DFT results

## V2Mo2SeTe7 (space group P3m1), neutral Vac_Te center (site 6 of 7), relative to the pure elements, supercell of 36 atoms
r2SCAN+rVV10 results
formation enthalpy: 0.40 eV

## Pt2GeCO2 (space group Pc), (010) surface, 10.8 Å slab
PBEsol results
EA: 5.68 eV

## zinc-blende CdSe (space group F-43m)
WC results
electron effective mass: 0.04 m0
experiment: CdSe (F-43m): electron mass = 0.119 m_e (film, doped, 10.5 nm, 4.2 K, cyclotron resonance)

## Ti2PBr (space group P-6m2), (11-20) surface, 8.4 Å film
vdW-DF2 results
work function: 3.57 eV